Simulation summary

LDA predicts that HfZrNbN$_3$ (space group #44) ((100) in-plane biaxial strain of +2.25%, no out-of-plane cell relaxation) has a mean density of states in a window of roughly ±0.2 eV centred on E$_F$ of 0.360 states/eV per atom.

SCAN gives Li$_2$CdPb (space group #187) a mean density of states in a window of roughly ±0.2 eV centred on E$_F$ of 0.450 states/eV per atom and a mean carrier speed at the Fermi energy of 9.080 10⁵ m/s.

r2SCAN predicts that TiNb$_2$TaC$_4$ (space group #10) (+1.2% axial strain in the [010] direction) has a mean density of states in a window of roughly ±0.2 eV centred on E$_F$ of 0.337 states/eV per atom, an energy difference ΔE with respect to the unstrained lattice of 2.514 meV/atom and a longitudinal stress in uniaxial tension (+) or compression (−) of 5.975 GPa.

vdW-DF-cx gives MoSnSe$_4$ (space group #187) a mean density of states in a window of roughly ±0.2 eV centred on E$_F$ of 0.339 states/eV per atom.

PBEsol gives MnVC2 (space group Amm2) a mean density of states in a window of roughly ±0.2 eV centred on E$_F$ of 0.748 states/eV per atom, a mean carrier speed at the Fermi energy of 2.769 10⁵ m/s, a degree of spin polarisation around E$_F$ of -15.59 % and a maximum local spin moment of 0.472 μB.

LDA gives Ta2HfC3 (space group I4/mmm) a mean density of states in a window of roughly ±0.2 eV centred on E$_F$ of 0.289 states/eV per atom.

PBEsol predicts that AlB2-type TaB$_2$ (shear strain of +3.38% between the [11$\bar{2}$0] and [1$\bar{1}$00] directions) has a mean density of states in a window of roughly ±0.2 eV centred on E$_F$ of 0.341 states/eV per atom and a mean carrier speed at the Fermi energy of 8.517 10⁵ m/s.

PBE gives Ni$_3$AgCuIn (space group #187) (under 2.5 GPa pressure) a mean density of states in a window of roughly ±0.2 eV centred on E$_F$ of 0.670 states/eV per atom.

PBE gives epsilon-NbN (space group P63/mmc) a mean density of states in a window of roughly ±0.2 eV centred on E$_F$ of 0.642 states/eV per atom.

PBE gives Si$_2$Bi$_2$O (space group #139) (under 2 GPa pressure) a mean density of states in a window of roughly ±0.2 eV centred on E$_F$ of 0.358 states/eV per atom.

RPBE gives ZrPtSi$_4$ (space group #38) a mean density of states in a window of roughly ±0.2 eV centred on E$_F$ of 0.464 states/eV per atom.

LDA predicts that InBP2 (space group P-3m1) (on the lattice of ScBP2) has a mean density of states in a window of roughly ±0.2 eV centred on E$_F$ of 0.352 states/eV per atom.

PBE predicts that WMoN$_2$ (space group #194) has a mean density of states in a window of roughly ±0.2 eV centred on E$_F$ of 0.337 states/eV per atom.

PBEsol gives antiperovskite La$_3$InN (space group #221) (biaxially strained by -3% in the (001) plane) a mean density of states in a window of roughly ±0.2 eV centred on E$_F$ of 0.509 states/eV per atom, an energy difference ΔE with respect to the unstrained lattice of 25.88 meV/atom and a mean biaxial stress (tension positive) of -5.569 GPa.

PBEsol gives Fe5Pt2Ni3 (space group P4/mmm) a mean density of states in a window of roughly ±0.2 eV centred on E$_F$ of 0.726 states/eV per atom, a degree of spin polarisation around E$_F$ of -48.01 % and a maximum local spin moment of 2.713 μB.

optB88-vdW gives Ta$_3$Cr$_3$Ga$_2$ (space group #25) a mean density of states in a window of roughly ±0.2 eV centred on E$_F$ of 0.894 states/eV per atom and a maximum local spin moment of 0.000 μB.

AM05 predicts that bct Sn (space group #139) (-2.4% axial strain in the [100] direction) has a mean density of states in a window of roughly ±0.2 eV centred on E$_F$ of 0.534 states/eV per atom, a mean carrier speed at the Fermi energy of 15.27 10⁵ m/s and a longitudinal stress in uniaxial tension (+) or compression (−) of -0.714 GPa.

PBEsol predicts that Ti$_2$SeS (space group #187) has a mean density of states in a window of roughly ±0.2 eV centred on E$_F$ of 0.545 states/eV per atom and a mean carrier speed at the Fermi energy of 2.477 10⁵ m/s.

LDA gives ZrWSi$_2$ (space group #47) a mean density of states in a window of roughly ±0.2 eV centred on E$_F$ of 0.548 states/eV per atom and a mean carrier speed at the Fermi energy of 5.490 10⁵ m/s.

SCAN gives CdSnS$_2$ (space group #99) (under 1 GPa pressure) a mean density of states in a window of roughly ±0.2 eV centred on E$_F$ of 0.097 states/eV per atom.

r2SCAN+rVV10 gives HfSnSe$_2$Te$_2$ (space group #6) (biaxially strained by +2.4% in the (100) plane) a mean density of states in a window of roughly ±0.2 eV centred on E$_F$ of 0.276 states/eV per atom and a mean biaxial stress (tension positive) of 2.137 GPa.

LAK gives Ta$_2$Nb$_3$N$_5$ (space group #166) a mean density of states in a window of roughly ±0.2 eV centred on E$_F$ of 0.435 states/eV per atom.

PBEsol gives Ti$_3$MoSi$_3$Ge (space group #6) (biaxially strained by +3% in the (001) plane) a mean density of states in a window of roughly ±0.2 eV centred on E$_F$ of 0.710 states/eV per atom.

PBEsol gives SrRuO$_3$ (space group #140) (biaxially strained by -1% in the (001) plane) a mean density of states in a window of roughly ±0.2 eV centred on E$_F$ of 0.538 states/eV per atom, a degree of spin polarisation around E$_F$ of -15.88 %, a maximum local spin moment of 0.837 μB, an energy difference ΔE with respect to the unstrained lattice of 2.285 meV/atom and a mean biaxial stress (tension positive) of -3.108 GPa. As measured, SrRuO3 (Pnma) has an ordered moment of 1.4 μB (for Ru, at a low temperature, by neutron diffraction, on a powder).